DFT results

Within HSE06, IrAl₃(0001) surface [P6₃/mmc] (7.7 Å thick film) is found to have a theoretical band gap of 0.0 eV.
CoI₂O₆(001) surface [P2₁] (9.3 Å thick film) was studied in r2SCAN+rVV10, where its ionization energy equals 5.4 eV.
Within r2SCAN+D3(BJ), VMoRu(100) surface [P4/nmm] (4.5 Å thick film) (remark: doubtful) is found to have a magnetic moment of 0.5 μB per atom.
Within HSE06, Zn substituting for Cd (site 4 of 6) in Cd6HgSe7 [R3m] (1 in 18) is found to have a lattice constant a of 4.334 Å, a lattice constant c of 74.26 Å, a mean distance from the doped site to its 4 nearest neighbours of 2.505 Å and a change in volume per atom of -1.047 %.
Rh_Co in CoCuO₃ [R3̄] (1/8 substitution) was studied in r2SCAN, where its lattice constant a equals 4.868 Å, its lattice constant c equals 13.33 Å, its mean distance from the doped site to its 6 nearest neighbours equals 1.972 Å and its change in volume per atom equals 1.805 %.
Within rev-vdW-DF2, Va_Zr⁰ in HfZrN₂O [I4mm] (cell size N_atoms = 25) (remark: doubtful: the moment doesn't fit the electron count, so bands are partly filled on this k-mesh) is found to have a net spin moment of the cell of 3.22 μB and a largest spin moment on one atom of 0.357 μB.
Within MACE-MPA-0 (machine-learned potential), In₅Ge(100) surface [Cmmm] (10.6 Å thick film) is found to have a surface energy of 0.3 J/m².
Within PBEsol, NbW₃(110) surface [Fm3̄m] (6.7 Å thick film) is found to have a surface energy of 3.5 J/m².
Experimentally, MgO2 (Pa-3) has an optical gap of 4.41 eV (nanostructure, UV-Vis absorption). Pt substituting for Mg in MgO2 [Pa-3] (25% Pt) was studied in WC, where its theoretical widest gap near the Fermi level equals 1.830 eV and its theoretical gap between filled and empty levels equals 0.000 eV.
Within PBEsol, the (100) surface of SrInP [Pnma] (11.1 Å film) is found to have a work function of 3.9 eV.
Within HSE06, the (010) surface of BaRu2O6 [Pbam] (10.1 Å film) is found to have a work function of 5.9 eV.
ordered Mg₀.₅Zn₀.₅Zr₂ [P4/mmm] was studied in r2SCAN (remark: doubtful: it relaxed to a cell whose proportions differ from the given one's by over 8%), where its bulk modulus equals 80 GPa.
A slab cut parallel to the (001) plane of strontium monogermanide (ca. 10 Å thick) was studied in SCAN+rVV10, where its work function equals 3.1 eV.
A slab cut parallel to the (001) plane of HfNb₆Mo₂ (about 9 Å thick, orientation given in the ordered crystal's axes, with titanium in place of the outermost niobium) was studied in PBEsol, where its density of states within about 0.2 eV of the Fermi level equals 1.014 states/eV per atom.
Within MACE-MPA-0 (machine-learned potential), Cd_Ga in Y₃NiIn₂Ga₃ [P31m] (1/9 substitution) is found to have a substitution energy of 0.5 eV.
Within rev-vdW-DF2, Va_O⁰ (next to 3 Mg and 1 Sn) in Mg₂Sn₂GeO₈ [C2/m] (26-atom supercell, elemental reference states) (remark: doubtful: it includes the strain energy of another functional's geometry) is found to have a formation energy of 4.0 eV.
Within MACE-MPA-0 (machine-learned potential), a neutral In vacancy (site 3 of 5) in In5GaP6 [Cm] (36-atom cell, from the pure elements) is found to have a formation energy of 2.6 eV.
Experimentally, undoped ScN (Fm-3m) has a band gap of 0.9 eV. Within HSE06, Ge substituting for Sc in rock-salt ScN [Fm-3m] (1 in 27) is found to have a theoretical widest gap near the Fermi level of 0.956 eV and a theoretical gap between filled and empty levels of 0.000 eV.
Sb_Sn in stannite CZTSe (1/4 substitution) was studied in HSE06, where its theoretical gap between filled and empty levels equals 0.000 eV.
Within r2SCAN, fcc neptunium dihydride(111) surface (11.8 Å thick film) (remark: not the ground state) is found to have a magnetic moment of 1.3 μB per atom.
Within HISS, FrLiMgTe₂ [I4̄m2] is found to have a theoretical widest gap near the Fermi level of 3.467 eV and a theoretical gap between filled and empty levels of 3.467 eV.
Within HSE06, Cl_N in Zr₈C₅N₃ [R3̄m] (1/6 substitution) is found to have a density of states within about 0.4 eV of the Fermi level of 0.221 states/eV per atom.
Sc_W in tetragonal tungsten(VI) oxide [P4/ncc] (1/8 substitution) was studied in r2SCAN, where its lattice constant a equals 5.344 Å, its lattice constant c equals 8.031 Å, its mean distance from the doped site to its 5 nearest neighbours equals 2.030 Å and its change in volume per atom equals 5.894 %.
La₃PdGa₃Ge₂(101̄0) surface [P6̄2m] (12.5 Å thick film) was studied in PBEsol, where its surface energy equals 1.0 J/m².
A neutral S-on-Se antisite (site 2 of 3) in Zn6S2Se3Te [Cm] (36-atom cell) was studied in r2SCAN, where its mean outward shift of the defect site's first shell of neighbours equals -0.088 Å and its largest shift of a host atom equals 0.098 Å.
Within HSE06, the (001) surface of ScNiP [Pnma] (3.5 Å film) (remark: doubtful: it includes the strain energy of another functional's geometry) is found to have a surface energy of 1.9 J/m².
The (110) surface of HfAgCuIn [F-43m] (11.5 Å film) was studied in HSE06 (remark: doubtful: it includes the strain energy of another functional's geometry), where its surface energy equals 1.3 J/m².
Va_S⁰ in Zr₆MnS₂ [P31m] (cell size N_atoms = 27) was studied in PBEsol, where its mean outward shift of the defect site's first shell of neighbours equals 0.054 Å and its largest shift of a host atom equals 0.161 Å.
Within r2SCAN, Rh₅Cu(010) surface [C2/m] (7.5 Å thick film) is found to have a mean distance to the nearest neighbour of 2.598 Å, a distance between the film's outermost nuclei of 5.565 Å and a shortest distance between two atoms of 2.589 Å.
Ru₂PtCuAl₂(110) surface [P4/mmm] (4.3 Å thick film) was studied in PBEsol, where its work function equals 4.6 eV.
As_Se (next to 3 Hf) in Hf₂PtS₄Se₂ [P3m1] (doped with 25% arsenic) was studied in HSE06+D3(BJ), where its theoretical gap between filled and empty levels equals 0.000 eV.
Within PBEsol, Ag₄Hg₂SeSI₄ [Cm] is found to have a volume of 31 Å³ per atom.